Computed values

Formula; Space group; Case; Method; Remark; Result; experiment
ZrAl₂BaO₆; P4/mmm, no. 123; -; SevenNet-0 (machine-learned potential); -; "C44 97.88 GPa; polycrystalline Poisson's ratio ν (Hill average) 0.295; longitudinal wave velocity of the polycrystalline aggregate 7.519 km s⁻¹; transverse elastic wave velocity in the polycrystal 4.056 km s⁻¹; elastic Debye temperature θ_D 608.1 K"; -
Al₇Rh₃Co₄; P3m1, no. 156; -; SevenNet-l3i5 (machine-learned potential); -; lowest optical-branch frequency at the BZ center (negative for an imaginary mode) 29.67 1/cm; -
Nb₃TiC₂N₂; P6̄m2, no. 187; -; MACE-MPA-0 (machine-learned potential); -; C44 127.1 GPa; -
K2PbSnBr6; P4/mmm; -; PBE; -; average electron effective mass 0.18 m0; -
Ga₂In₂N₃As; Pmm2, no. 25; +1% (100) biaxial strain; PBEsol; -; "strain energy per atom 1.967 meV per atom; mean biaxial stress (tension positive) 2.005 GPa"; -
orthorhombic TiNiSi; Pnma; at 6 GPa; PBE; -; volume 13 Å^3/atom; TiNiSi (Pnma) at ambient pressure: volume 13.19 Å³/atom (diffraction)
NiRbCl₃; P6₃/mmc, no. 194; -0.75% (0001) biaxial strain; PBE; -; "largest atomic spin magnetic moment 1.481 Bohr magnetons; strain energy per atom 0.333 meV per atom; mean biaxial stress (tension positive) -0.277 GPa"; unstrained NiRbCl3 (P63/mmc): ordered moment 1.3 μB (for Ni, extrapolated to 0 K, neutron diffraction)
CdSnTe₂; C2/m, no. 12; in the SnGeTe₂ lattice; PBE; without LO-TO splitting; top zone-centre optical mode 115 1/cm; -
alpha-GeTe; R3m, no. 160; -; PBEsol; -; volume 27 Å^3/atom; GeTe (Fm-3m): volume 27.16 Å³/atom (diffraction)
ordered Al₀.₈In₀.₂N; R3̄m, no. 166; -; PET-OMat-S (machine-learned potential); -; bulk modulus 218 GPa; -
ordered Ga₀.₅Al₀.₅; C2/m, no. 12; -; LDA; -; avg. Fermi velocity v_F 12.82 10⁵ m/s; -
Ba2SbNbTe6; P-3m1; -; PET-OMAD-S+D3(BJ) (machine-learned potential); -; volume 31 Å^3/atom; -
TiNi; P-6m2; -; PBEsol; -; computed band gap 0.0 eV; TiNi (phase not stated): band gap 0 eV (metallic, no gap)
TiGePTe₂; -; two-dimensional crystal, -2% equibiaxial in-plane strain; PET-OMat-S (machine-learned potential); without LO-TO splitting; top zone-centre optical mode 282 1/cm; -
TaGeSi; Cm, no. 8; -; LDA; -; average nearest-neighbor distance at the 10-coordinate Ta site 2.713 Å; -
B₅N₂As₃; Imm2, no. 44; in the B₅N₂P₃ lattice; PBE; -; electronic density of states near the Fermi level (within about 0.2 eV) 0.023 states/eV per atom; -